Within PBEsol, Ba2ScFeO6 (space group Fm-3m, no. 225) (remark: not the ground state) is found to have a Voigt–Reuss–Hill shear modulus of 97.15 GPa, a Hill Young's modulus E_H of 242.4 GPa, a C11 of 281.6 GPa, a C12 of 99.51 GPa, a C44 of 101.4 GPa and a largest single-site spin moment (m_max) of 2.184 μ_B.
Within HSE06, Sr2Li2CoO2S2 (space group I4/mmm) (-0.75% uniaxial strain along [001]) is found to have a largest single-site spin moment (m_max) of 2.431 μ_B.
HBr phase III (space group Cmc21) (at 1 GPa) was studied in rVV10, where its lowest zone-center optical phonon frequency (negative if imaginary) equals 55.17 cm⁻¹.
Within HSE06, silica (SiO2) (space group Pnma, no. 62) is found to have a volume per atom of 8 Å3/atom. Experiment gives SiO2 (P3221) a volume of 12.54 Å³/atom (diffraction).
InGa5Sb6 (space group P31m) was studied in PET-OMAD-S (machine-learned potential), where its formation energy from the elements equals -0.1 eV per atom.
LiYS2 (space group I41/amd) (+0.8% biaxial strain in the (001) plane) was studied in SevenNet-l3i5 (machine-learned potential), where its volume per atom equals 21 Å3/atom.
Hf2SnAs3 (space group P-4m2, no. 115) was studied in HSE06, where its density of states within about 0.2 eV of the Fermi energy equals 0.261 states/eV per atom.
Pb2Sn2SeSTe2 (space group Pm, no. 6) was studied in HSE06 (remark: doubtful: the cells may differ in a second way, such as a distortion that only some of them made, so their differences needn't come from the stated change), where its highest phonon frequency at q = 0 for the cell used in the calculation equals 178.2 cm⁻¹.
Sc2GaN3 (space group I4/mmm) (+1% biaxial strain in the (001) plane) was studied in PBEsol (remark: without LO-TO splitting), where its highest Γ-point phonon frequency equals 661 cm⁻¹.
CsSrTlCl6 (space group P312, no. 149) was studied in r2SCAN (remark: without LO-TO splitting), where its highest Γ-point phonon frequency equals 240 cm⁻¹.
Eu4SeTe3 (space group R-3m) was studied in PBEsol, where its spin polarisation near the Fermi level equals 95.26 % and its largest single-site spin moment (m_max) equals 6.842 μ_B.
Within HSEsol, GdPdZn2Al (space group Imm2, no. 44) is found to have a volume per atom of 18 Å3/atom.